formula	symmetry	system	method	ΔEf [eV/atom]	experiment
monoclinic Be1 Cl3 Li1	C2/m	-	r2SCAN0	-1.84	-
Mg2Mn2AsBr5	P-3m1	-	r2SCAN+U+rVV10	-1.27	-
tetragonal Ir2 Si1 Zr2	I4/mmm	nonmagnetic calculation	DFT-r2SCAN	-0.25	-
tetragonal F4 Hg1 Mo1 Na2	I4/m	-	r2SCAN+U	-2.27	-
cubic sodium borohydride (NaBH4)	P-43m	-	DFT-PBE	-0.24	NaBH4 (Fm-3m): formation enthalpy = -183 kJ/mol (298 K)
cubic Cu6 S8 Sn1 W1	F-43m	-	DFT-r2SCAN	-0.35	-
AlPNCl5	P-1	-	r2SCAN+rVV10	-1.26	-
orthorhombic S3 Ta1 Tl1	Cmc2_1	-	DFT-r2SCAN	-0.92	-
MnTcBr6	R-3	-	r2SCAN+U	-0.79	-
monoclinic Au3 Ho1	C2/m	-	DFT-r2SCAN	-0.77	-
orthorhombic Co1 La2 Sn4	Amm2	-	DFT-r2SCAN	-0.62	-
orthorhombic F15 Sc2 V3	Pmm2	-	r2SCAN+U	-3.61	-
B-tantalum pentoxide	-	-	DFT-HSE06	-2.93	Ta2O5 (phase not stated): formation enthalpy = -2091.6 kJ/mol (298 K)
cubic O4 Pd3	Pm-3n	-	DFT-PBE	-0.36	-
K3Fe2Cl9	P-3m1	-	r2SCAN+U+rVV10	-1.59	-
La2RuRhGe2	P-4m2	-	DFT-r2SCAN	-0.86	-
triclinic Co1 Na3 O3	P-1	-	DFT-PBE	-1.27	-
monoclinic Br4 Cu1 Li2	C2/m	-	DFT-r2SCAN	-1.16	-
orthorhombic B1 Rh4	Cmcm	-	DFT-r2SCAN	-0.12	-
tetragonal Ba1 Mn1 Pb1	P4/nmm	-	DFT-r2SCAN	-0.45	-
Li2MnCrO4	C2/m	-	r2SCAN+U	-2.27	-
orthorhombic As1 B2 P1	Pna2_1	-	DFT-r2SCAN	-0.28	-
monoclinic K2 Mo5 O15	C2/m	-	r2SCAN+rVV10	-2.19	-
trigonal Hf1 Mo1 O7 Se1	P3	-	r2SCAN+D4	-2.21	-
La4CuO7	C2/m	-	DFT-r2SCAN	-3.22	-
defect chalcopyrite mercury thiogallate	I-4	-	r2SCANh	-0.71	-
hexagonal Gd1 Ni5	P6/mmm	-	DFT-r2SCAN	-0.27	formation enthalpy = -165 kJ/mol (powder, direct synthesis calorimetry)
trigonal Au3 K1 S2	P-3m1	-	DFT-HSE06	-0.50	-
orthorhombic B1 Ni1 Re1	Pnma	nonmagnetic calculation	DFT-r2SCAN	-0.25	-
triclinic Ca3 Na1 Se5 Zr1	P-1	-	r2SCAN+rVV10	-1.96	-
tetragonal Al2 In1 Lu2	P4/mbm	-	DFT-r2SCAN	-0.48	-
tetragonal ordered Ba0.2Sr0.8O	I4/m	-	HSEsol	-2.80	-